First-principles data

Within DD-RSH-CAM with spin-orbit coupling, monoclinic In3AsTeSe2 (Cm, No. 8) is found to have a computed band-gap energy of 1.32 eV.
trigonal K3I2Br (P-3m1, No. 164) was studied in hybrid DFT (HSE06), where its computed band-gap energy equals 4.86 eV.
Within DFT (r2SCAN), rhombohedral Ni9U2Nd (R-3m, No. 166) (remark: 4f levels left out) is found to have a computed band-gap energy of 0.00 eV.
tetragonal AlCd2AgSe4 (I-42m, No. 121) was studied in G0W0 with spin-orbit coupling, where its computed band-gap energy equals 2.01 eV.
Within r²SCAN+rVV10, orthorhombic CoEr2Ge6 (Amm2, No. 38) (remark: 4f levels left out) is found to have a computed band-gap energy of 0.00 eV.
huebnerite WMnO4 was studied in hybrid DFT (HSE06), where its computed band-gap energy equals 3.06 eV.
monoclinic Ga7MnAg8O16 (C2/m, No. 12) was studied in hybrid DFT (HSE06), where its computed band-gap energy equals 1.62 eV.
orthorhombic Tm2BaO4 (Pnma, No. 62) was studied in DFT (r2SCAN) (remark: 4f levels left out), where its computed band-gap energy equals 3.84 eV.
Within G0W0 with spin-orbit coupling, rhombohedral InGeSe (R-3m, No. 166) is found to have a computed band-gap energy of 0.78 eV.
Within hybrid DFT (HSE06), monoclinic HgCu2GeSe2S2 (C2, No. 5) is found to have a computed band-gap energy of 0.79 eV.
Within hybrid DFT (HSE06), monoclinic NbCaO4 (P2_1/c, No. 14) is found to have a computed band-gap energy of 2.79 eV.
tetragonal GaNaGeSe4 (I-4, No. 82) was studied in hybrid DFT (HSE06), where its computed band-gap energy equals 2.97 eV.
Within hybrid DFT (HSE06), tetragonal InCuSiTe4 (I-4, No. 82) is found to have a computed band-gap energy of 1.80 eV.
tetragonal Ga15SbTe8Se32 (I-4, No. 82) was studied in DFT (r2SCAN), where its computed band-gap energy equals 1.15 eV.
Within DFT (r2SCAN), trigonal In2Mg2S5 (P-3m1, No. 164) is found to have a computed band-gap energy of 1.64 eV.
tetragonal GaCaP (P4/nmm, No. 129) was studied in hybrid DFT (HSE06), where its computed band-gap energy equals 0.00 eV.
Hg7Zn24SiSe32 (Cm) was studied in HSEsol, where its computed band-gap energy equals 0.79 eV.
Within hybrid DFT (HSE06), triclinic Ag23KS8F8 (P1, No. 1) is found to have a computed band-gap energy of 1.13 eV.
Within hybrid DFT (HSE06), tetragonal ordered Cd0.5Zn0.5S (I-42d, No. 122) is found to have a computed band-gap energy of 2.60 eV.
cubic Al6Mg4O12Te (I-43m, No. 217) was studied in DFT (r2SCAN), where its computed band-gap energy equals 3.95 eV.
Within hybrid DFT (HSE06), tetragonal Pd2CaAsP (I4/mmm, No. 139) is found to have a computed band-gap energy of 0.00 eV.
monoclinic Ti15Sr4Ba12GeO48 (Cm, No. 8) was studied in r²SCANh, where its computed band-gap energy equals 3.55 eV.
As measured, GaInZnO4 (R-3m) has a band gap of 3.27 eV (powder, optical gap). monoclinic GaInZnO4 (Cm, No. 8) was studied in hybrid DFT (HSE06), where its computed band-gap energy equals 3.00 eV.
tetragonal BiOS (I4/mmm, No. 139) was studied in optB86b-vdW, where its computed band-gap energy equals 0.35 eV.
In the lab, SnMgN2 (alloy, Fm-3m) shows a band gap of 2.3 eV. Within hybrid DFT (HSE06), tetragonal SnMgN2 (I4_1/amd, No. 141) is found to have a computed band-gap energy of 2.95 eV.
tetragonal MoGa16Te7Se32 (I4/m, No. 87) was studied in HSEsol, where its computed band-gap energy equals 2.59 eV.
monoclinic Al2Te2Se (Cc, No. 9) was studied in hybrid DFT (HSE06), where its computed band-gap energy equals 2.87 eV.
Within hybrid DFT (HSE06), monoclinic SnBi32Ca15O64 (C2/m, No. 12) is found to have a computed band-gap energy of 1.45 eV.
Measurements on Zn2P2S6 (C2/m) find an optical gap of 3.4 eV. Within hybrid DFT (HSE06), rhombohedral Zn2P2S6 (R-3, No. 148) is found to have a computed band-gap energy of 3.23 eV.
orthorhombic MoTiN2 (Pmmn, No. 59) was studied in DFT (r2SCAN), where its computed band-gap energy equals 0.00 eV.
When SrGa2Te4 (I4/mcm) is measured, the band gap is 0.93 eV (powder, 295 K, diffuse reflectance). SrGa2Te4 (Cccm) was studied in HSEsol, where its computed band-gap energy equals 1.03 eV.
rhombohedral AlGeTe (R-3m, No. 166) was studied in DD-r²SCANH with spin-orbit coupling, where its computed band-gap energy equals 1.29 eV.